Computed values

r2SCAN+D3(BJ) predicts that a neutral Y vacancy (next to 1 S and 2 Se) in Y4SeSTe4 (Imm2) (30-atom cell, from the pure elements) (remark: doubtful: it includes the strain energy of another functional's geometry) has a defect formation enthalpy ΔH<sub>f</sub> of 5.72 eV.
vdW-DF-C09 predicts that ZrTiO<sub>4</sub>(001) surface (P2<sub>1</sub>) (5.1 Å thick film) has a calculated band-gap energy of 2.64 eV. As measured, bulk ZrTiO4 (alloy, Pbcn) has a band gap of 3.65 eV (diffuse reflectance at room temperature).